Simulation summary

r²SCAN+U run on Cs3Rb3NiF8 (space group R-3m) finished: computed minimum direct band gap = 4.21 eV
HSE06 hybrid DFT run on monoclinic phosphorus (space group #12) finished: computed minimum direct band gap = 3.74 eV, computed electronic band gap E_g with SOC included = 3.37 eV; vs expt.: P (black phosphorus (orthorhombic), Cmce): band gap = 0.33 eV (4.4 K, scanning tunneling spectroscopy); P (orthorhombic black phosphorus (A17), Cmce): band gap = 0.35 eV
HSE06 hybrid DFT run on tetragonal Ag2ZrF6 (space group #136) finished: computed minimum direct band gap = 4.39 eV, computed electronic band gap E_g with SOC included = 4.32 eV
HSE06 hybrid DFT run on orthorhombic Y2VO5 (space group #19) finished: computed minimum direct band gap = 2.88 eV
r2SCAN meta-GGA run on hexagonal Fr2S2O6 (space group #186) finished: computed minimum direct band gap = 5.72 eV, computed electronic band gap E_g with SOC included = 5.73 eV, computed min. direct gap (incl. SOC) = 5.73 eV
HSE06 hybrid DFT run on tetragonal NaTlPdF6 (space group #102) finished: computed minimum direct band gap = 3.27 eV
HSE06 hybrid DFT run on SrAg2F8 (space group I422) finished: computed minimum direct band gap = 3.77 eV, computed electronic band gap E_g with SOC included = 3.59 eV
HSE06 hybrid DFT run on orthorhombic aluminum tantalate (space group #60) finished: computed minimum direct band gap = 5.04 eV, computed electronic band gap E_g with SOC included = 4.98 eV, computed min. direct gap (incl. SOC) = 5.01 eV
HSE06 hybrid DFT run on monoclinic SrAuScSe3 (space group #11) finished: computed minimum direct band gap = 0.52 eV, computed electronic band gap E_g with SOC included = 0.48 eV, computed min. direct gap (incl. SOC) = 0.48 eV
r²SCAN+U run on orthorhombic CrO(PO4) (space group #62) finished: computed minimum direct band gap = 1.72 eV
r²SCAN+rVV10 run on triclinic K2Au2SnS4 (space group #2) finished: computed minimum direct band gap = 2.24 eV, computed electronic band gap E_g with SOC included = 1.94 eV; vs expt.: band gap = 2.78 eV
HSE06 hybrid DFT run on tetragonal ordered Hg0.5Cd0.5Te (space group #115) finished: computed minimum direct band gap = 0.72 eV, computed electronic band gap E_g with SOC included = 0.42 eV, computed min. direct gap (incl. SOC) = 0.42 eV
r²SCAN+rVV10 run on monoclinic TaTe2Cl2 (space group #12) finished: computed minimum direct band gap = 0.16 eV, computed electronic band gap E_g with SOC included = 0.18 eV
HSE06 hybrid DFT run on heideite (FeTi2S4) finished: computed minimum direct band gap = 0.79 eV
r²SCAN+U run on monoclinic CrVF5 (space group #15) finished: computed minimum direct band gap = 0.65 eV
r2SCAN meta-GGA run on trigonal Na2BeGeAs2 (space group #156) finished: computed minimum direct band gap = 1.59 eV